Computed values

Al1 Cu4 Ti1 [Cmmm] was studied in r2SCAN, where its volume per atom equals 12.7 Å³ per atom. Within MACE-MPA-0 (machine-learned potential), Fe1 Mn2 Zn1 [P4/mmm] is found to have a ΔE_f of 0.10 eV per atom. orthorhombic InVO4 (+2.25% shear strain between [010] and [001]) was studied in evGW0@r2SCAN, where its theoretical E_gap equals 5.97 eV. Ag1 Mg1 Sb1 [F-43m] was studied in PBEsol, where its bulk modulus B_0 equals 67 GPa. Ag2 F1 H2 Rb1 [I4/mmm] was studied in TM, where its volume per atom equals 15.8 Å³ per atom. Within r2SCAN, BeHg3S2Se2 [Fmm2] (+2% biaxial strain in the (001) plane, other dimensions held) is found to have a theoretical minimum vertical band gap of 0.491 eV. Al3 As1 Ga1 N2 P1 [Cm] was studied in r2SCAN, where its average nearest-neighbor distance around Ga (CN = 4) equals 2.213 angstrom and its average nearest-neighbor distance around Al (CN = 4) equals 2.152 angstrom. C1 In1 N1 Si1 [P3m1] was studied in PBEsol, where its lowest ω_opt(Γ) (< 0 if imaginary) equals 156.3 cm⁻¹, its orientationally averaged electronic relative permittivity ε_r,∞ equals 7.291 and its orientationally averaged refractive index in the long-wavelength limit equals 2.700. Al4 N1 P3 [R3m] was studied in r2SCAN+D3(BJ)-ATM, where its ΔE_f equals -0.69 eV per atom. LiLa2AuO2Te2 [P-4m2] was studied in r2SCAN, where its cell parameter a equals 4.239 angstrom, its unit-cell parameter c equals 9.694 angstrom, its D_calc equals 7.329 g/cm3 and its nearest-neighbor distance averaged over all atoms equals 2.608 angstrom. Hg1 Te2 Zr1 [R-3m] was studied in PET-OMAD-S (machine-learned potential), where its elastic constant C44 equals 15.34 GPa, its Poisson's ratio (Voigt–Reuss–Hill average) equals 0.252, its longitudinal sound velocity v_l (polycrystalline) equals 2.594 km s⁻¹, its transverse sound velocity v_t of the polycrystalline aggregate equals 1.494 km s⁻¹ and its Debye temperature Θ_D from the average sound velocity equals 162.7 K. Pt1 S6 Sn1 Zr1 [P3m1] was studied in r2SCAN-L (remark: doubtful: it includes the strain energy of another functional's geometry), where its ΔE_f equals -0.89 eV per atom. Cu1 Ir1 Zn1 Zr1 [I-4m2] was studied in r2SCAN, where its theoretical E_gap equals 0.00 eV. Within HSE06, Al3 Nb2 V1 [C2/m] is found to have a volume per atom of 15.7 Å³ per atom. Within r2SCAN+D3(BJ)-ATM, Ag1 Cl1 S1 Sr1 [P4/nmm] (+2.4% uniaxial strain along [001]) is found to have a volume per atom of 22.9 Å³ per atom. Within HSE06+D3, Cl1 Li1 O2 [Cmcm] (at 2 GPa) is found to have a volume per atom of 12.8 Å³ per atom. Experiment gives Cl1 Li1 O2 (P42/ncm) at ambient pressure a volume of 14.35 Å³/atom (293 K, diffraction).